## Na4SiO4 [P-1]
r²SCAN+rVV10 results
formation energy: -2.3 eV/atom
measured: formation enthalpy -2100 kJ/mol (298 K, Kubaschewski's thermochemical tables)

## MgHg2Te3 [Cc]
HSE06+D3 results
formation energy: -0.4 eV/atom

## barium selenate (BaSeO4) [Pnma]
r²SCAN+rVV10 results
formation energy: -1.9 eV/atom
measured: formation enthalpy -280 kcal/mol, or -2.024 eV/atom (298 K)

## scheelite-type scandium orthovanadate
r²SCAN results
formation energy: -3.1 eV/atom

## Ba3PdSb2 [Pnma]
r²SCAN+rVV10 results
formation energy: -1.2 eV/atom

## Al5Ge [Cmmm]
r²SCAN results
formation energy: 0.1 eV/atom

## ThZr3N [P2_1], no spin
r²SCAN results
formation energy: -0.7 eV/atom

## CN [R-3m]
r²SCAN results
formation energy: 0.3 eV/atom

## Bi6WO12 [R-3]
r²SCAN+rVV10 results
formation energy: -1.6 eV/atom

## Al2VO5 [Cmcm]
r²SCAN results
formation energy: -3.0 eV/atom

## Hg2Al(BC4N4)3(CN)4 [P3m1]
HSE06+D3 results
formation energy: 0.4 eV/atom

## Fe8Al [I4/mmm]
r²SCAN results
formation energy: -0.1 eV/atom

## YIrCu [Pnma]
r²SCAN+rVV10 results
formation energy: -0.5 eV/atom

## CGSe (CuGaSe2) [Pna2_1]
r²SCAN+rVV10 results
formation energy: -0.6 eV/atom
measured: CuGaSe2 (I-42d): formation enthalpy -0.8203 eV/atom

## MgHg8Zn7O16 [R-3m]
r²SCANh results
formation energy: -1.0 eV/atom

## Tl2GeO3 [Cmc2_1]
r²SCAN+rVV10 results
formation energy: -1.3 eV/atom

## CaCd15Se16 [Im-3m]
B3LYP results
formation energy: -0.7 eV/atom

## Sc4C5 [Pbam]
r²SCAN+rVV10 results
formation energy: -0.6 eV/atom

## MgPd4Au [Cmmm]
r²SCAN results
formation energy: -0.4 eV/atom

## KDyO2 [R-3m]
optB86b-vdW results
formation energy: -3.0 eV/atom

## Ti6Mn5Al [Immm]
r²SCAN results
formation energy: -0.2 eV/atom

## KCaAsTe3 [P21/c]
r²SCAN+rVV10 results
formation energy: -0.9 eV/atom

## Sc4SbTe3 [I4/mmm]
r²SCAN+rVV10 results
formation energy: -1.3 eV/atom

## HfBr [R-3m]
r²SCAN+D4 results
formation energy: -1.1 eV/atom

## Y6CoBi2 [Imm2]
r²SCAN+rVV10 results
formation energy: -0.6 eV/atom

## chalcopyrite magnesium silicon diphosphide [I-42d]
r²SCAN results
formation energy: -0.5 eV/atom

## Ruddlesden–Popper K2La2Ti3O10
r²SCAN results
formation energy: -3.3 eV/atom

## La2Al3Si [Pmm2]
r²SCAN results
formation energy: -0.6 eV/atom

## Ca4MgN [C2/m]
optB86b-vdW results
formation energy: -0.4 eV/atom

## Mn2VGa [Fm-3m]
r²SCAN results
formation energy: -0.3 eV/atom

## Mg4ZnSe5 [Cmc2_1]
r²SCAN+rVV10 results
formation energy: -1.3 eV/atom

## trizirconium tetranitride (Zr3N4) [Pnma]
r²SCAN results
formation energy: -1.7 eV/atom